{"compound": "Cs3TaSe4", "space_group": "I-42m", "method": "DFT (PBEsol)", "computed minimum direct band gap [eV]": 2.229}
{"compound": "Mn2CoIn", "space_group": "F-43m", "system": "+3.6% biaxial strain in the (001) plane", "method": "GAM", "magnetic moment per atom [Bohr magnetons per atom]": 0.18, "experiment": "unstrained Mn2CoIn (F-43m): saturation moment per atom = 0.475 μB (polycrystal, 5 K, SQUID)"}